{"formula": "In2PSb", "sg": "Cm", "xc": "HISS", "theoretical band gap [eV]": 0.89}
{"formula": "monoclinic TaVC", "sg": "#11", "xc": "SevenNet-0 (machine-learned potential)", "ΔE_f [eV/atom]": -0.46}
{"formula": "Pt3Al", "sg": "P-6m2", "xc": "SCAN", "ΔE_f [eV/atom]": -0.59, "expt.": "Pt3Al (P4/mbm): formation enthalpy -280 kJ/mol (quoted from the de Boer 1988 and Pretorius 1991 compilations)"}
{"formula": "tetragonal Rh₂MgB₂", "sg": "#139", "xc": "DFT (LDA)", "average volume per atom [Å3/atom]": 11.3}
{"formula": "MgWS4", "sg": "P2/c", "case": "-3% biaxial strain in the (100) plane", "xc": "DFT-HSE06", "theoretical band gap [eV]": 0.56}
{"formula": "SrCa5Ge2O2", "sg": "I4/mmm", "xc": "DFT-HSE06", "remark": "doubtful: the cell and its end members may not have kept one structure", "ΔH_mix relative to Ca₃GeO (Pm3̄m) and Sr₃GeO (Pm3̄m) [meV atom⁻¹]": 14.59}
{"formula": "rhombohedral Pb₄SSeTe₂", "sg": "#160", "xc": "BLYP", "ΔE_f [eV/atom]": -0.53}
{"formula": "cubic perovskite BaMoO3", "sg": "Pm-3m", "case": "-3% uniaxial strain along [111], other dimensions held", "xc": "PET-OMAD-S (machine-learned potential)", "minimum optical phonon frequency ω_min at the Γ point (imaginary modes negative) [cm⁻¹]": 139.7}
{"formula": "tetragonal Ga₆LaSi", "sg": "#123", "case": "on the lattice of LaGa6Al", "xc": "DFT-HSE06", "remark": "doubtful", "electronic DOS in a window of about ±0.2 eV centered on the Fermi energy [states/eV per atom]": 0.316}
{"formula": "TiPd4", "sg": "I4/m", "xc": "DFT-HSE06", "electronic DOS in a window of about ±0.2 eV centered on the Fermi energy [states/eV per atom]": 0.729}
{"formula": "monoclinic TiHfCN", "sg": "#10", "xc": "DFT-PBEsol", "crystallographic density D_x [g/cm3]": 9.764, "average distance from each atom to its closest neighbor [Å]": 2.185, "lattice parameter a [Å]": 5.384, "b lattice parameter [Å]": 3.125, "lattice parameter c [Å]": 5.413, "conventional unit-cell parameter β [°]": 109.5}
{"formula": "Zn5S2Se3", "sg": "Imm2", "case": "+2.4% uniaxial strain along [010], other dimensions held", "xc": "DFT-PBEsol", "minimum optical phonon frequency ω_min at the Γ point (imaginary modes negative) [cm⁻¹]": 56.69, "average ε_∞": 6.926, "zero-frequency electronic refractive index (directional average)": 2.632}
{"formula": "cubic GaAg₃", "sg": "#221", "case": "+0.8% biaxial strain in the (111) plane", "xc": "DFT-PBEsol", "remark": "without LO-TO splitting", "highest Γ-point phonon frequency [cm⁻¹]": 169}
{"formula": "tetragonal Ag₄Pt₄Pd", "sg": "#139", "xc": "MACE-MPA-0 (machine-learned potential)", "second-order elastic constant C44 [GPa]": 64.26, "ω_max(Γ) of the simulation cell [cm⁻¹]": 160.8, "ΔH_mix relative to Pd₅Ag₄ (I4/mmm) and Pt₅Ag₄ (I4/mmm) [meV atom⁻¹]": 7.621, "polycrystalline Poisson's ratio ν (Hill average)": 0.359, "isotropic aggregate V_P [km/s]": 3.703, "polycrystalline shear wave velocity [km/s]": 1.735}
{"formula": "tetragonal GaZnMg", "sg": "#107", "xc": "MACE-MPA-0 (machine-learned potential)", "average volume per atom [Å3/atom]": 18.4}
{"formula": "Sc2NiAs", "sg": "Amm2", "xc": "PET-OMat-S (machine-learned potential)", "remark": "without LO-TO splitting", "highest Γ-point phonon frequency [cm⁻¹]": 250}
{"formula": "hexagonal Sc₂GeS", "sg": "#194", "xc": "AM05", "electronic DOS in a window of about ±0.2 eV centered on the Fermi energy [states/eV per atom]": 0.354}
{"formula": "monoclinic NiInO₂", "sg": "#12", "xc": "DFT-PBEsol", "remark": "doubtful: two programs disagree under PBEsol", "maximum site-projected spin moment [Bohr magnetons]": 0.681}
{"formula": "tetragonal VGeW", "sg": "#107", "xc": "optB86b-vdW", "electronic DOS in a window of about ±0.2 eV centered on the Fermi energy [states/eV per atom]": 0.988, "average v_F [10⁵ m/s]": 3.116}
{"formula": "Ca2ScNbO6", "sg": "R-3", "xc": "DFT-HSE06", "theoretical direct band gap [eV]": 4.944}
{"formula": "rhombohedral Ga₂In₅Sb₃As₄", "sg": "#160", "case": "-3.6% uniaxial strain along [0001]", "xc": "DFT-r2SCAN", "minimum optical phonon frequency ω_min at the Γ point (imaginary modes negative) [cm⁻¹]": 22.70}
{"formula": "monoclinic Si₂Se₃O", "sg": "#5", "xc": "PET-MAD-S 1.6 (machine-learned potential)", "average volume per atom [Å3/atom]": 23.9}
{"formula": "orthorhombic TiLi₂K₂S₄", "sg": "#21", "xc": "DFT-PBEsol", "m_h* (harmonic average over directions) [m₀]": 1.030}
{"formula": "LuScCu4O8", "sg": "I-4", "xc": "vdW-DF2", "net magnetic moment μ [μB per atom]": 0.00}